rock salt sodium fluoride, -1% biaxial strain in the (001) plane
functional: GGA-PBE
cell volume per atom: 12.9 Å³/atom
measured: unstrained NaF (Fm-3m): volume 12.44 Å³/atom (303 K, diffraction)